crystal	symmetry	method	result	lab value
cubic Sc2O3	Ia-3	r2SCAN0	enthalpy of formation -3.95 eV/atom	formation enthalpy -1906.7 kJ/mol (298 K)
bixbyite indium sesquioxide	Ia$\bar{3}$	vdW-DF-cx	bulk modulus K 157 GPa	bulk modulus 194 GPa (powder, XRD equation of state)
L12 FeNi$_3$	Pm$\bar{3}$m	BLYP	cell length a 3.599 Å	a = 3.54 Å (L1_2)
CaCl2-type calcium dibromide	Pnnm	optB88-vdW	cell length a 6.515 Å; b lattice parameter 6.915 Å; unit-cell parameter c 4.303 Å	a = 6.584, b = 6.871, c = 4.342 Å (diffraction, on the paper's own axes)